Simulation summary

Q: What does r²SCAN give for InPO4 (indium orthophosphate) in I41/amd?
A: The calculated band gap is 3.97 eV.
Measurements on InPO4 (orthorhombic, Cmcm) find a band gap of 4.5 eV.

Task: estimate the r²SCAN result for RhRu5 in P-62m.
Answer: electrical resistivity at 300 K 11.2 micro-ohm cm

Task: estimate the PBEsol result for AlGaAsSb in P3m1.
Answer: incompressibility 61 GPa

Q: What does r²SCAN+D3(BJ)-ATM give for CdMg3Te4 in P-4m2?
A: The cell volume per atom is 33.7 Å³ per atom.

Q: What does SevenNet-l3i5 (machine-learned potential) give for PtMo in Pmma (-2.4% (010) biaxial strain, out-of-plane dimension fixed)?
A: The wavenumber of the lowest-lying optical phonon at the Brillouin zone centre (negative if imaginary) is 56.56 cm-1.

Task: estimate the PBEsol+DMFT result for Ti2MgB6 in P6/mmm.
Answer: largest screened d-shell local moment in the paramagnetic phase 0.043 μB, largest instantaneous d-shell magnetic moment 1.551 μB and ratio of the quasiparticle effective mass to the band mass 1.078

Q: What does GW (G₀W₀@HSE06) give for GaCdInF6 in P312 (+3.6% (0001) biaxial strain, out-of-plane dimension fixed)?
A: The calculated E_g (direct) is 6.489 eV.

Q: What does MACE-MPA-0 (machine-learned potential) give for OsYH6 in R-3m (remark: doubtful: it relaxed to a cell whose proportions differ from the given one's by over 8%; without LO-TO splitting)?
A: The highest optical phonon frequency at Γ is 2012 cm-1.

Q: What does HSE06 give for AlZnBO4 in I-4 (biaxial ε_∥ = +1.6%, (001) plane)?
A: The calculated E_g (direct) is 6.191 eV.

Q: What does r²SCAN+SOC give for CuLa2Si in Pmmm?
A: The cell volume per atom is 25.0 Å³ per atom.

Q: What does LDA+SOC give for Ge3Te4 in R-3m (remark: doubtful)?
A: The DOS near E_F (about ±0.2 eV) is 0.529 states/eV per atom.

Task: estimate the PBEsol result for Rb2GeF4Br2 in I4/mmm (+1.5% biaxial strain in the (100) plane).
Answer: wavenumber of the lowest-lying optical phonon at the Brillouin zone centre (negative if imaginary) 36.16 cm-1, ε_∞ (isotropic average) 2.339 and directionally averaged long-wavelength refractive index 1.529

Q: What does MS-PBEl give for SrGe3Si in I4mm?
A: The formation energy from the elements is -0.13 eV atom⁻¹.

Q: What does PET-OMat-S (machine-learned potential) give for Pt2Mo5Nb in P-4m2?
A: The incompressibility is 239 GPa.

Task: estimate the HSE06 result for AlGa4N4As in R3m.
Answer: formation energy from the elements -0.41 eV atom⁻¹

Q: What does HSE06 give for scheelite-type BaWO4 in I41/a?
A: The calculated band gap is 6.42 eV.

Task: estimate the PBEsol result for Mn2Sb (dimanganese antimonide) in P4/nmm (remark: not the ground state).
Answer: length of lattice vector a 3.863 Å, length of lattice vector c 6.216 Å, density 8.294 g cm⁻³ and mean distance to the closest neighbouring atom 2.611 Å
Experiment gives it a = 4.08, c = 6.56 Å (Cu2Sb type) and a density of 6.99 g/cm³ (tetragonal).

Q: What does rVV10 give for TiHfTaSe6 in P3m1?
A: The C33 is 48.57 GPa, the C44 is 13.24 GPa and the VRH Poisson's ratio is 0.238.

Q: What does PET-MAD-S 1.6 (machine-learned potential) give for Cd3HgSTe3 in P3m1 (-1.5% uniaxial strain along [11-20], other dimensions held)?
A: The wavenumber of the lowest-lying optical phonon at the Brillouin zone centre (negative if imaginary) is 17.98 cm-1.

Task: estimate the B1WC result for Na3ClF2 in P-3m1 (remark: without LO-TO splitting).
Answer: highest optical phonon frequency at Γ 323 cm-1

Task: estimate the PBEsol result for L12 Pd3Ti.
Answer: calculated band gap 0.00 eV

Task: estimate the HSE06 result for HgZn2AsI3 in Pm (biaxial ε_∥ = +0.8%, (010) plane).
Answer: calculated band gap 1.57 eV

Task: estimate the PET-MAD-S 1.6 (machine-learned potential) result for InAg4 in C2/m (remark: doubtful; without LO-TO splitting).
Answer: highest optical phonon frequency at Γ 136 cm-1

Task: estimate the PET-OMAD-S (machine-learned potential) result for SnPd3 in R-3m.
Answer: cell volume per atom 15.7 Å³ per atom
Measurements on SnPd3 (Pm-3m) find a volume of 15.61 Å³/atom (diffraction).